First-principles data

Crystal  Space group  Functional  Volume [Å³ per atom]  experiment
Al2InP2As  No. 119  r2SCAN  22.9  -
MnP-type RhSb  -  r2SCAN  18.6  volume = 18.23 Å³/atom (diffraction)
TiHf2Te9  No. 2  r2SCAN+D3(BJ)  28.4  -
VNbY2Se8  No. 82  TM  25.3  -